Computed values

| formula | symmetry | case | experiment | functional | computed band-gap energy [eV] |
|---|---|---|---|---|---|
| Si₂GeO₆ | C222 | +2.4% strain applied along the [100] axis | - | HSE06@PBE | 6.5 |
| Ag3AlO3 | R32 | - | - | GGA-PBEsol | 0.0 |
| BaIrAgIn₂ | I4mm | +1% [110] uniaxial strain, lateral dimensions fixed | - | r²SCAN | 0.0 |
| Al₂AsSb | Pmn2₁ | -1.5% strain applied along the [010] axis | - | GGA-PBEsol | 0.8 |
| Pb₄SSeTe₂ | Pmm2 | +1.6% (010) biaxial strain | - | LDA (VWN) | 0.4 |
| Cd₂SSe | P3m1 | +1.5% strain applied along the [0001] axis | - | HSE06@PBE | 1.4 |
| HfZrTe₂Se₂ | - | isolated sheet, biaxial strain ε_∥ = +1.6% | - | r²SCAN | 0.2 |
| M'-yttrium tantalate | - | - | optical gap = 5.1 eV (at an unstated temperature, from absorption and luminescence, on a powder) | HSE06@PBE | 5.9 |
| Mg₂Cd₂SSeTe₂ | Pmm2 | -1% (001) biaxial strain | - | r²SCAN | 1.6 |
| KAgTe | P4/nmm | +0.5% uniaxial strain along [100] | - | HSE03 | 1.4 |
| Na₂YTe₂F | Cmmm | - | - | PW91 | 1.0 |
| Pb₂ZrSnO₆ | R3m | - | - | HSE06@PBE | 4.4 |
| Ta₂S₅ | Cmmm | 3 GPa | - | revTPSS | 0.0 |
| ScGe₂SbTe₅ | P3m1 | - | - | PBE0 | 1.3 |
| Pb₂SnTiO₆ | P4mm | - | - | PBE0 | 4.2 |
| In₂BiSe₄ | P4/nnc | - | - | HSEsol | 2.2 |
| Mg₃PAs | Cmme | -1.2% strain applied along the [001] axis | - | HSE06 | 1.2 |
| HfTiN2 | P-6m2 | -3% biaxial strain in the (11-20) plane, other dimensions held | - | GGA-PBEsol | 0.0 |
| Cr₂AlAs | P2₁ | -3% (100) biaxial strain | - | GGA-PBEsol | 0.0 |
| WO3 | Pm-3m | +1% biaxial strain in the (110) plane | unstrained WO3 (monoclinic): band gap = 2.6 eV (approximate value) | PBE0@PBE | 2.7 |
| Mg2Cd2Zn3O7 | R3m | +2.4% biaxial strain in the (0001) plane, other dimensions held | - | GGA-PBE | 0.2 |
| GeSi₃O₈ | P2/m | - | - | HSE06 | 5.8 |
| Mn₂Ta₂O₇ | Fd3̄m | spin-restricted | - | HSE06 | 0.2 |
| Mg₂TiGeO₆ | R3 | - | - | HSE06 | 4.9 |
| MgCu2-type LuAl₂ | - | +0.75% (001) biaxial strain | unstrained LuAl2 (Fd-3m): band gap = 0 eV (a metal, no gap) | GGA-PBEsol | 0.0 |
| In2GaAlS6 | R3 | - | - | HSE06@PBE | 1.9 |
| ZrNb₅CN₅ | P3m1 | +3% [112̄0] uniaxial strain, lateral dimensions fixed | - | GGA-PBEsol | 0.0 |
| ScAlN₂ | P3m1 | - | - | GW (G0W0@PBE) | 4.1 |
| ZnSiO3 | Imm2 | started as Cm | - | vdW-DF2 | 2.8 |
| polar orthorhombic hafnia | Pca2₁ | - | HfO2 (phase not stated): band gap = 5.8 eV (approximate value) | GGA-PBEsol | 4.3 |
| InAl5N6 | P3m1 | on the lattice of InGa5N6 | - | LDA | 1.3 |
| HfSn3S8 | R-3m | - | - | GGA-PBEsol | 0.6 |